Simulation summary

Crystal	Space group	Case	Method	Remark	Result	experiment
TaNiSi	F-43m	-	DFT (LDA)	-	elastic constant C44 88.53 GPa; Poisson's ratio (Hill) 0.327; polycrystalline longitudinal sound velocity 5.706 km s⁻¹; polycrystalline transverse sound velocity 2.895 km s⁻¹; elastic-constant Debye temperature T_D 397.2 K	-
AlCuCo2	No. 187	-	EAM (force field)	-	elastic constant C44 34.17 GPa; Poisson's ratio (Hill) 0.327; polycrystalline longitudinal sound velocity 4.653 km s⁻¹; polycrystalline transverse sound velocity 2.360 km s⁻¹; elastic-constant Debye temperature T_D 340.0 K	-
AlGaNP	No. 156	-	DFT (PBEsol)	-	elastic constant C44 52.33 GPa	-
Mo	Im-3m	-	r2SCAN+rVV10	-	elastic constant C44 110.2 GPa	C44 = 109 GPa (body-centered cubic, quoted earlier experiment)
wurtzite AlAs	-	on the lattice of GaAs	GFN1-xTB (tight binding)	-	elastic constant C44 20.78 GPa; Poisson's ratio (Hill) 0.193; polycrystalline longitudinal sound velocity 4.366 km s⁻¹; polycrystalline transverse sound velocity 2.694 km s⁻¹; elastic-constant Debye temperature T_D 306.4 K	unstrained AlAs (F-43m): longitudinal speed of sound = 5.7 km/s (approximate, derived from GaAs/AlAs superlattice line frequencies with elastic model, along growth axis, Raman folded acoustic phonons), Debye temperature = 416 K (single crystal); unstrained AlAs (zincblende, F-43m): Poisson's ratio = 0.26
CrFeCo3Cu3	P-4m2	-	MACE-MPA-0 (machine-learned potential)	-	elastic constant C44 107.2 GPa	-
wurtzite BAs	P63mc	-	MACE-MPA-0 (machine-learned potential)	-	elastic constant C44 69.34 GPa	-
TaSi3C4	No. 156	-	PET-OMat-S (machine-learned potential)	-	elastic constant C44 75.23 GPa; Poisson's ratio (Hill) 0.258; polycrystalline longitudinal sound velocity 7.852 km s⁻¹; polycrystalline transverse sound velocity 4.481 km s⁻¹; elastic-constant Debye temperature T_D 657.9 K	-
AlMn3Mg2Se8	No. 166	-	MACE-MPA-0 (machine-learned potential)	-	elastic constant C44 14.81 GPa; Poisson's ratio (Hill) 0.370; polycrystalline longitudinal sound velocity 4.248 km s⁻¹; polycrystalline transverse sound velocity 1.929 km s⁻¹; elastic-constant Debye temperature T_D 227.4 K	-
MoSiC2	No. 160	-	MACE-MPA-0 (machine-learned potential)	-	elastic constant C44 66.89 GPa; Poisson's ratio (Hill) 0.283; polycrystalline longitudinal sound velocity 7.239 km s⁻¹; polycrystalline transverse sound velocity 3.981 km s⁻¹; elastic-constant Debye temperature T_D 582.3 K	-
MgCoO2	P3m1	-	PET-OMat-S (machine-learned potential)	-	elastic constant C44 33.64 GPa; Poisson's ratio (Hill) 0.370; polycrystalline longitudinal sound velocity 6.521 km s⁻¹; polycrystalline transverse sound velocity 2.961 km s⁻¹; elastic-constant Debye temperature T_D 431.0 K	-
face-centered cubic Tc	-	-	DFT (r2SCAN)	-	elastic constant C44 179.1 GPa; Poisson's ratio (Hill) 0.308; polycrystalline longitudinal sound velocity 6.692 km s⁻¹; polycrystalline transverse sound velocity 3.526 km s⁻¹; elastic-constant Debye temperature T_D 484.2 K	Tc (A3, P63/mmc): Debye temperature = 411 K; Tc (hcp, P63/mmc): Poisson's ratio = 0.309 (polycrystal, 298 K), longitudinal speed of sound = 6220 m/s (polycrystal, 298 K), transverse speed of sound = 3270 m/s (polycrystal, 298 K)
Fe	Fm-3m	-	DFT (r2SCAN)	doubtful	elastic constant C44 269.5 GPa; Poisson's ratio (Hill) 0.254; polycrystalline longitudinal sound velocity 7.761 km s⁻¹; polycrystalline transverse sound velocity 4.458 km s⁻¹; elastic-constant Debye temperature T_D 685.7 K	Fe (Im-3m): Poisson's ratio = 0.289 (averaged from the elastic constants by Kröner's method, at room temperature, by resonant ultrasound spectroscopy, on a single crystal), longitudinal speed of sound = 5.9 km/s (isotropic material), transverse speed of sound = 3.26 km/s, Debye temperature = 464 K (single crystal, from elastic constants, from literature single-crystal elastic constants)
Zn2STe	P3m1	-	PET-OMAD-S (machine-learned potential)	-	elastic constant C44 19.84 GPa; Poisson's ratio (Hill) 0.306; polycrystalline longitudinal sound velocity 4.282 km s⁻¹; polycrystalline transverse sound velocity 2.263 km s⁻¹; elastic-constant Debye temperature T_D 263.0 K	-
AlB2-type ZrB2	-	-	PET-OMAD-S (machine-learned potential)	-	elastic constant C44 222.7 GPa; Poisson's ratio (Hill) 0.151; polycrystalline longitudinal sound velocity 8.885 km s⁻¹; polycrystalline transverse sound velocity 5.698 km s⁻¹; elastic-constant Debye temperature T_D 862.6 K	C44 = 248 GPa (hexagonal), Poisson's ratio = 0.15 (hexagonal), Debye temperature = 585 K (calorimetric, low temperature, acoustic modes only convention, low-temperature heat capacity)
Cd2SSe	No. 156	on the lattice of Hg2SSe	MACE-MPA-0 (machine-learned potential)	-	elastic constant C44 12.70 GPa; Poisson's ratio (Hill) 0.332; polycrystalline longitudinal sound velocity 3.469 km s⁻¹; polycrystalline transverse sound velocity 1.740 km s⁻¹; elastic-constant Debye temperature T_D 189.0 K	-